Simulation summary

| Compound | Space group | System | measured | Theory | Remark | Result |
|---|---|---|---|---|---|---|
| delta3-MoN | - | under biaxial strain of -0.75% in the (0001) plane | unstrained MoN (P63mc): band gap = 0 eV (a metal, no gap) | r2SCAN | - | calculated Eg 0.0 eV |
| Ca5Cl2Br8 | P4/n, #85 | with the lattice vectors of Sr5Cl2Br8 | - | PET-OMAD-S (machine-learned potential) | - | G_VRH 8.73 GPa; VRH-averaged elastic modulus E 22.28 GPa; second-order elastic constant C11 34.16 GPa; second-order elastic constant C12 8.35 GPa; second-order elastic constant C13 7.12 GPa; second-order elastic constant C33 35.80 GPa |
| Ti-Ga compound Ti2Ga | P6_3/mmc, #194 | under 7.5 GPa pressure | - | LDA | - | wavenumber of the lowest-lying optical phonon at the Brillouin zone centre (negative if imaginary) 111.3 cm^-1 |
| B2 AgSc | - | - | a = 3.412 Å (CsCl type, 298 K) | PBEsol | - | ρ_calc 6.544 g/cm³; nearest-neighbor distance averaged over all atoms 2.931 angstrom; lattice parameter a 3.385 angstrom; average nearest-neighbor distance at the 8-coordinate Sc site 2.931 angstrom |
| Sr3NBi | Pm-3m | - | band gap = 0.89 eV (powder, diffuse reflectance) | r2SCAN | - | calculated lowest direct band-gap energy E_dir 0.573 eV |
| K3Ta2NbO9 | P4/mmm | +1% biaxial strain in the (110) plane | - | PBEsol | - | out-of-plane strain ε⊥ for the (110) orientation -0.661 % |
| fcc Ni | - | moments aligned ferromagnetically | Ni (Fm-3m): band gap = 0 eV (a metal, no gap) | MS2 | - | calculated Eg 0.0 eV |
| Ni-Cu-Al compound NiCu6Al | R-3m, #166 | - | - | SevenNet-l3i5 (machine-learned potential) | without LO-TO splitting | highest phonon wavenumber at q = 0 (without LO–TO splitting) 292 cm^-1 |
| nickel oxide NiO | R-3m, #166 | - | ordered moment = 2 μB (rhombohedral, for Ni, neutron diffraction) | SCAN | - | largest local magnetic moment (spin contribution) 1.592 Bohr magnetons |
| In2Ga3PSb4 | R3m, #160 | - | - | WC | - | cell volume per atom 30 Å³ per atom |
| Zr3Si3P8 | P-6, #174 | under 5 GPa pressure | - | PBEsol | - | lattice parameter a 9.106 angstrom; unit-cell edge length c 3.436 angstrom; ρ_calc 4.077 g/cm³; nearest-neighbor distance averaged over all atoms 2.323 angstrom; minimum first-shell coordination distance d_min of P 2.203 angstrom; first-shell P bond distance (max.) 2.729 angstrom |
| CdZnAl4O8 | F-43m | - | - | vdW-DF2 | - | calculated Eg 3.3 eV |
| manganese oxide MnO | R-3m, #166 | under biaxial strain of -1.5% in the (0001) plane | - | WC | - | magnetic moment 0.0 μB per atom |
| titanium vanadium molybdenum nitride TiVMoN3 | P3m1, #156 | - | - | PBE | - | near-Fermi-level density of states (DOS, window half-width ≈ 0.2 eV) 0.535 states/eV per atom |
| gallium aluminum arsenide Ga2AlAs3 | P3m1, #156 | +1% axial strain in the [11-20] direction | - | GFN1-xTB (tight binding) | - | wavenumber of the lowest-lying optical phonon at the Brillouin zone centre (negative if imaginary) 42.62 cm^-1 |
| PdNi3In2 | P-6m2 | - | - | PET-OMat-S (machine-learned potential) | without LO-TO splitting | highest phonon wavenumber at q = 0 (without LO–TO splitting) 274 cm^-1 |
| manganese ruthenium arsenide MnRuAs | P-62m, #189 | - | - | LDA | - | near-Fermi-level density of states (DOS, window half-width ≈ 0.2 eV) 0.634 states/eV per atom; spin polarization near the Fermi level -25.56 %; largest local magnetic moment (spin contribution) 3.442 Bohr magnetons |
| GeSiN2O | Cc, #9 | - | - | GLLB-SC | - | electron effective mass 0.44 m₀ |
| magnesium cadmium zinc telluride MgCd2ZnTe4 | Cm, #8 | biaxially strained by +2% in the (001) plane, cell otherwise fixed | - | PBE | - | calculated Eg 0.8 eV |
| titanium tungsten oxide TiWO5 | Pmc2_1, #26 | - | - | LDA | doubtful | direction-averaged hole mass mh (harmonic mean) 3.501 m₀ |
| calcium tin titanium oxide Ca2SnTiO6 | P4/mmm, #123 | - | - | PBE | - | ρ_calc 4.513 g/cm³; nearest-neighbor distance averaged over all atoms 2.116 angstrom; lattice parameter a 3.986 angstrom; unit-cell edge length c 7.936 angstrom; average nearest-neighbor distance at the 12-coordinate Ca site 2.815 angstrom |
| Sn3S2Se | C2/m, #12 | - | - | rev-vdW-DF2 | doubtful: the gap is so narrow that the bands may be inverted | direction-averaged hole mass mh (harmonic mean) 0.108 m₀ |
| barium strontium tantalum oxide BaSrTa2O6 | P4/mmm, #123 | - | - | PBEsol | - | cell volume per atom 13 Å³ per atom |
| Cs3BiSbCl9 | P3m1, #156 | - | - | PET-OMat-S (machine-learned potential) | - | cell volume per atom 37 Å³ per atom |